Calculated properties

Q: What does HSE06 with spin-orbit coupling where it matters, at 300 K give for AgMgInSe₃ [Cm]?
A: The density-of-states mass of the holes in HSE06 is 2.24 mₑ.

Task: estimate the r2SCAN result for CaN₂ [I4/mmm].
Answer: formation energy -0.65 eV/atom

Q: What does rev-vdW-DF2 give for Nb3Se2 [I4/mmm]?
A: The density is 7.45 g/cm³, the energy above competing phases is 23 meV/atom and the states at Fermi level is 0.40 per eV per atom.

Q: What does r2SCAN give for SrRu4O12 [P2/m]?
A: The computed band gap is 0.20 eV.

Q: What does HSE06 give for Li3TaO4 [P2/c]?
A: The computed band gap is 6.23 eV.
In experiments on Li3TaO4 (alloy, Fm-3m), the band gap is 4.65 eV.

Task: estimate the r2SCAN+U+rVV10 result for the (101) surface plane of Mn₂Ti₂F₁₅ [P2₁].
Answer: ionization potential 9.49 eV

Task: estimate the r2SCAN result for Sc8Mg4Hf4As15Te [P4mm].
Answer: bulk modulus 90 GPa

Q: What does r2SCAN0 give for Sr8Ca7AuO16 [P-1]?
A: The formation energy is -2.81 eV/atom.

Q: What does r2SCAN give for Th₃N₄ [R-3m]?
A: The density is 10.50 g/cm³, the energy above competing phases is -234 meV/atom and the cohesive energy is 7.12 eV/atom.
Experimentally, it has a density of 10.54 g/cm³ (Al4C3 type, 298 K, X-ray density, X-ray powder diffraction).

Task: estimate the r2SCAN (on a learned potential's structures, which DFT didn't relax again where its forces were small, with any size correction from that potential's own relaxations) result for Ba₂CdSnO₅ [Ima2] (ion: Cu, by: interstitial, directions: 1) (remark: here with no correction for the supercell's size).
Answer: migration barrier for interstitial Cu along the easiest path 1.09 eV

Task: estimate the HSE06 result for RbGaO₂ [Pbca].
Answer: computed least direct gap 4.89 eV

Q: What does r2SCAN+rVV10 give for HfTi₂Fe₆Si₃ [Immm]?
A: The formation energy is -0.47 eV/atom.